{"formula": "Sr6Se3TeS2", "sg": "C2/m", "case": "fixed Ba6Se3TeS2 cell", "xc": "r2SCAN0", "computed band-gap energy [eV]": 4.1}
{"formula": "lithium silver titanium selenide (LiAg3TiSe4)", "sg": "P-43m", "xc": "DD-RSH-CAM", "computed band-gap energy [eV]": 2.7}
{"formula": "ordered LiSr0.5Ca0.5As", "sg": "P-3m1", "xc": "HSE", "computed band-gap energy [eV]": 1.7}
{"formula": "titanium iron hydride (Ti2FeH2)", "sg": "I4/mmm", "xc": "MS-PBEl", "computed band-gap energy [eV]": 0.0}
{"formula": "barium nickel phosphide (BaNi2P2)", "sg": "I4/mmm", "xc": "AM05", "computed band-gap energy [eV]": 0.0, "observed": "band gap = 0 eV (122 type, a metal, no gap)"}
{"formula": "B-vanadia", "case": "+3% isotropic strain within the (010) plane", "xc": "HSE", "computed band-gap energy [eV]": 2.6, "observed": "V2O5 (Pmmn): band gap = 2.17 eV (n-type, bulk oxide)"}
{"formula": "ThNBr (thorium nitride bromide)", "sg": "P4/nmm", "case": "-1.5% (001) biaxial strain, out-of-plane dimension fixed", "xc": "M05", "computed band-gap energy [eV]": 4.7}
{"formula": "Cu2MnSiS4", "sg": "Pmn2_1", "xc": "DD-r2SCANH", "computed band-gap energy [eV]": 2.5}
{"formula": "Ru-Au compound RuAu", "sg": "P4/nmm", "xc": "GGA-PBEsol", "computed band-gap energy [eV]": 0.0}
{"formula": "HgCuAgGeSe4", "sg": "I-4", "case": "+1% (100) biaxial strain, out-of-plane dimension fixed", "xc": "N12", "computed band-gap energy [eV]": 0.0}
{"formula": "NbAs2 (niobium diarsenide)", "sg": "C2/m", "case": "+0.5% isotropic strain within the (001) plane", "xc": "r2SCANh+SOC", "remark": "doubtful", "computed band-gap energy [eV]": 0.2, "observed": "unstrained NbAs2 (C2/m): band gap = 0 eV (a metal, no gap)"}
{"formula": "ordered Ti0.5Zr0.5SnSb", "sg": "P4mm", "xc": "vdW-DF3-opt1", "computed band-gap energy [eV]": 0.0}
{"formula": "chalcopyrite copper aluminum sulfide", "sg": "I-42d", "xc": "r²SCAN", "computed band-gap energy [eV]": 2.3, "observed": "band gap = 3.49 eV (chalcopyrite)"}
{"formula": "MgCN2", "sg": "P63/mmc", "xc": "DD-r2SCANH", "computed band-gap energy [eV]": 6.5}
{"formula": "aluminum cobalt germanide (AlCo3Ge2)", "sg": "P6/mmm", "xc": "r²SCAN", "computed band-gap energy [eV]": 0.0}
{"formula": "ordered Cs0.5K0.5S", "sg": "Imm2", "case": "fixed CsRbS2 cell", "xc": "HSE", "computed band-gap energy [eV]": 2.8}
{"formula": "ordered SrRu2Si1.5Ge0.5", "sg": "Amm2", "case": "under an applied pressure of 10 GPa", "xc": "HSE", "computed band-gap energy [eV]": 0.0}
{"formula": "Ti2N (dititanium nitride)", "sg": "Pmmn", "xc": "DFT-LDA", "computed band-gap energy [eV]": 0.0}
{"formula": "LaYSeP", "sg": "R3m", "xc": "DFT-LDA", "computed band-gap energy [eV]": 0.0}
{"formula": "Fr6S2IBr", "sg": "P-6m2", "xc": "MS-PBEl", "computed band-gap energy [eV]": 2.0}
{"formula": "ordered In0.25Ga0.5Al0.25P", "sg": "R3m", "xc": "HSE", "computed band-gap energy [eV]": 2.0}
{"formula": "cesium iridium telluride (CsIrTe2)", "sg": "R-3m", "xc": "GGA-PBEsol", "computed band-gap energy [eV]": 0.8}
{"formula": "cesium lithium zinc oxide (CsLiZnO2)", "sg": "I-4m2", "xc": "PBEsol+U", "computed band-gap energy [eV]": 2.9}
{"formula": "Ba3Sb2O8", "sg": "R-3m", "case": "-1.2% biaxial strain in the (0001) plane", "xc": "HSE", "computed band-gap energy [eV]": 4.8}
{"formula": "ordered Ga0.25Sc0.25In0.5N", "sg": "Cm", "case": "+2% isotropic strain within the (100) plane", "xc": "DFT-LDA", "computed band-gap energy [eV]": 0.9}
{"formula": "HfRb2IBr5", "sg": "I4mm", "case": "applied [110]–[001] shear of +0.75%", "xc": "r²SCAN", "computed band-gap energy [eV]": 3.1}
{"formula": "SrB2ZrS3O3", "sg": "P1", "xc": "PBE0-1/3", "computed band-gap energy [eV]": 4.7}
{"formula": "Mg-V-Pd compound MgVPd2", "sg": "P4/mmm", "xc": "HSE", "computed band-gap energy [eV]": 0.0}
{"formula": "lutetium manganese silicide (LuMn2Si2)", "sg": "I4/mmm", "xc": "HSE", "computed band-gap energy [eV]": 0.0}
{"formula": "niobium selenide (Nb3Se)", "sg": "Pm-3n", "xc": "HSE12s+SOC", "computed band-gap energy [eV]": 0.0}
{"formula": "chalcopyrite magnesium silicon arsenide", "xc": "DFT-LDA", "computed band-gap energy [eV]": 1.1, "observed": "band gap = 1.83 eV"}
{"formula": "CaRbCO3F", "sg": "P-6m2", "xc": "HISS+SOC", "computed band-gap energy [eV]": 7.1}